First-principles data

At the DFT-r2SCAN level, Ga2IrO6 in P2_12_12 shows a bulk modulus of 200 GPa.
At the DFT-PBEsol level, CrTh2N4 in I4/mmm shows a bulk modulus of 247 GPa.
According to DFT-r2SCAN, Li4AsN3 in Ibca has a bulk modulus of 95 GPa.
According to r2SCAN+U, ZnAlCrO4 in Imma has a bulk modulus of 205 GPa.
At the r2SCAN+U level, Mo2O3 in Fddd shows a bulk modulus of 129 GPa.
Measurements on Co2SiO4 (Fd-3m) find a bulk modulus of 210 GPa (γ (spinel), 298 K, fitted together with K' = 3.1). At the r2SCAN+U level, Co2SiO4 in Fd-3m shows a bulk modulus of 212 GPa.
According to r2SCAN+D4, GaSbPo2 in R-3m has a bulk modulus of 41 GPa.
In the lab, MnAs (P63/mmc) shows a bulk modulus of 28.8 GPa (single crystal, Reuss value from compliances measured by Dörfler and Bärner). At the DFT-r2SCAN level, MnAs in F-43m shows a bulk modulus of 61 GPa.
According to DFT-r2SCAN, Mn4Ni3Cu9 in P4/mmm has a bulk modulus of 149 GPa.
In the lab, LuFe2O4 (phase not stated) shows a bulk modulus of 138 GPa (powder, 298 K, low-pressure phase). At the r2SCAN+U level, LuFe2O4 in P2/m shows a bulk modulus of 165 GPa.
At the r2SCAN+rVV10 level, CdIn2SnSb4 in I-42m shows a bulk modulus of 45 GPa.
According to r2SCAN+rVV10, Mn3Te2Cl4 in Pnnm has a bulk modulus of 44 GPa.
According to DFT-r2SCAN, LiMn2 in I4/mmm has a bulk modulus of 47 GPa.
At the DFT-r2SCAN level, ZrPt3 in R-3m shows a bulk modulus of 241 GPa.
According to DFT-r2SCAN, Fe3Al3Ge4 in Im-3m has a bulk modulus of 99 GPa.
At the DFT-r2SCAN level, V3Mn6C in I4/mmm shows a bulk modulus of 114 GPa.
Experimentally, ZnGa2Se4 (defect stannite, I-42m) has a bulk modulus of 47 GPa (powder, 300 K, high-pressure X-ray diffraction). According to DFT-r2SCAN, defect chalcopyrite ZnGa2Se4 has a bulk modulus of 44 GPa.
According to DFT-r2SCAN, Co5Ni3 in Im-3m has a bulk modulus of 195 GPa.
At the DFT-r2SCAN level, Hf2I3Br3 in P-62m shows a bulk modulus of 7 GPa.
At the DFT-r2SCAN level, cubic antiperovskite Rb3AuO shows a bulk modulus of 18 GPa.
At the DFT-r2SCAN level, Ca3N2 in R32 shows a bulk modulus of 73 GPa.
At the DFT-PBEsol level, KSr7Ta2V6O24 in R-3m shows a bulk modulus of 190 GPa.
Measurements on BiFeO3 (R3c) find a bulk modulus of 100 GPa (powder, synchrotron XRD in a diamond anvil cell at room temperature). At the DFT-r2SCAN level, rhombohedral BiFeO3 in R3c shows a bulk modulus of 109 GPa.
According to DFT-r2SCAN, ordered LaDyMgIn0.5Al0.5 in P-4m2 has a bulk modulus of 49 GPa.